Compound  Symmetry  System  Functional  Result  lab value
Fe3Se4 (triiron tetraselenide)  C2/m  -  DFT-PBEsol  lattice constant a 11.78 Å; lattice parameter b 3.432 Å; lattice parameter c 5.920 Å; mass density 7.527 g/cc; mean nearest-neighbour distance 2.345 Å; conventional-cell β 117.0 degrees  b = 3.53 Å (diffraction, on the paper's own axes), density = 6.52 g/cm³ (monoclinic, pseudo NiAs type, powder, 293 K, X-ray density from cell, neutron diffraction)
CsK2Cl3  P-3m1  -  DFT-HSE06  computed smallest direct gap 6.231 eV; Voigt–Reuss–Hill shear modulus 8.24 GPa; modulus of elasticity (Hill average) 20.93 GPa; second-order elastic constant C11 25.21 GPa; second-order elastic constant C12 8.87 GPa; second-order elastic constant C13 11.40 GPa  -
CuIrSnSe4  Imma  -  DFT-HSE06  computed smallest direct gap 0.946 eV  -
FePd2Pt5  I4/mmm  under an applied pressure of 1.5 GPa  CHGNet 0.3.0 (machine-learned potential)  volume 15.0 A^3/atom  -